Co1 Rh1 in Pm3̄m, No. 221; PBEsol (remark: doubtful: it includes the strain energy of another functional's geometry); relative energy vs. the P3̄m1 polymorph: 135.3 meV/atom
Na2O in Fm-3m; r2SCAN; formation energy: -1.35 eV per atom [measured: formation enthalpy -414.8 kJ/mol (298.15 K, calorimetry)]
C1 Nb1 Si1 V1 in R3m, No. 160, on the lattice of TiNbCSi; LAK; calculated band gap: 0.00 eV
Cd1 Se3 Te4 Zn6 in R3m, No. 160; r2SCAN; average volume per atom: 26.9 A^3/atom